{"compound": "PbCu2O3", "space_group": "Cmmm", "system": "on the lattice of CaCu2O3", "method": "PBEsol", "calculated band gap [eV]": 0.00}
{"compound": "MnNi2P", "space_group": "No. 123", "method": "PBEsol+DMFT", "calculated band gap [eV]": 0.00}
{"compound": "ZrSeTe", "space_group": "No. 156", "system": "ε_biax = +1.2% in the (0001) plane", "method": "HSE06", "calculated band gap [eV]": 0.00}
{"compound": "Al7PSb6", "space_group": "No. 119", "system": "+1.5% uniaxial deformation along [100], cell otherwise fixed", "method": "SCAN", "calculated band gap [eV]": 1.01}
{"compound": "InGaS2Se", "space_group": "Cm", "method": "HSE12", "calculated band gap [eV]": 1.67}
{"compound": "CaNi2Pd2Al6", "space_group": "No. 38", "method": "HISS", "calculated band gap [eV]": 0.00}
{"compound": "Cs2PdF3Br", "space_group": "No. 38", "system": "ε_biax = -2.25% in the (001) plane", "method": "PBEsol", "calculated band gap [eV]": 1.55}
{"compound": "Ta3NbCo8Ga4", "space_group": "No. 221", "system": "AFM, alternating (111) planes", "method": "MS-B86bl", "calculated band gap [eV]": 0.00}
{"compound": "SiSb4Te7", "space_group": "No. 164", "system": "ε_biax = +1.2% in the (0001) plane", "method": "rev-vdW-DF2", "remark": "doubtful: the gap is so narrow that the bands may be crossed or inverted", "calculated band gap [eV]": 0.04}
{"compound": "Ti2HfS4Se2", "space_group": "No. 8", "system": "4 GPa", "method": "r2SCAN+D3(BJ)", "calculated band gap [eV]": 0.00}
{"compound": "LaInAl2O6", "space_group": "No. 155", "method": "r2SCAN0", "calculated band gap [eV]": 4.61}
{"compound": "IrAg2CuAl4", "space_group": "No. 156", "method": "LDA", "calculated band gap [eV]": 0.00}
{"compound": "CmS2", "space_group": "No. 11", "method": "PBEsol+D4", "calculated band gap [eV]": 0.00}
{"compound": "hexagonal ZrO", "system": "5 GPa", "method": "WC", "calculated band gap [eV]": 0.00}
{"compound": "β-InSe", "space_group": "P63/mmc", "method": "GW (G₀W₀@PBE)", "calculated band gap [eV]": 1.22, "observed": "band gap = 1.28 eV"}
{"compound": "NbWPtCu", "space_group": "Pmm2", "system": "at 4 GPa", "method": "SCAN+rVV10", "calculated band gap [eV]": 0.00}
{"compound": "Y3Tl", "space_group": "No. 221", "system": "ε_biax = -0.75% in the (111) plane", "method": "LDA", "calculated band gap [eV]": 0.00}
{"compound": "YFeNi4", "space_group": "F-43m", "method": "LDA", "calculated band gap [eV]": 0.00}
{"compound": "Zr4Ni4LiAg", "space_group": "No. 128", "method": "SOGGA", "calculated band gap [eV]": 0.00}
{"compound": "Zr3NbMg2C2", "space_group": "No. 156", "method": "HSE06", "calculated band gap [eV]": 0.00}
{"compound": "Zr2S", "space_group": "No. 194", "method": "HSE06", "calculated band gap [eV]": 0.00}
{"compound": "V4CrS4", "space_group": "No. 87", "method": "PBEsol+DMFT", "calculated band gap [eV]": 0.00}
{"compound": "PbS", "space_group": "No. 186", "system": "using the PbSe cell parameters", "method": "LC-ωPBE", "calculated band gap [eV]": 4.87, "observed": "unstrained PbS (phase not stated): band gap = 0.41 eV (bulk value)"}
{"compound": "NiCuSn", "space_group": "No. 107", "system": "8 GPa", "method": "r²SCAN", "calculated band gap [eV]": 0.00}
{"compound": "Pt3O8", "space_group": "No. 148", "method": "revTPSS", "calculated band gap [eV]": 0.00}
{"compound": "Ce2Ru2Al2C", "space_group": "No. 12", "system": "[100] axis strained uniaxially by -0.5%", "method": "HSEsol", "calculated band gap [eV]": 0.00}
{"compound": "RbCrS2O8", "space_group": "No. 147", "method": "HSE06", "calculated band gap [eV]": 5.01}
{"compound": "Sc2TeN", "space_group": "No. 123", "method": "r2SCAN-L", "calculated band gap [eV]": 0.00}
{"compound": "Ga4TeS3", "space_group": "Pm", "system": "+3.38% shear strain between [100] and [010]", "method": "HSE06+D3", "calculated band gap [eV]": 2.00}
{"compound": "OsPt4Ni3", "space_group": "No. 139", "method": "BEEF-vdW", "calculated band gap [eV]": 0.00}
{"compound": "ZrTaAu8", "space_group": "No. 83", "method": "HSEsol", "calculated band gap [eV]": 0.00}
{"compound": "TaNb2MoC4", "space_group": "Cm", "method": "HSE06", "calculated band gap [eV]": 0.00}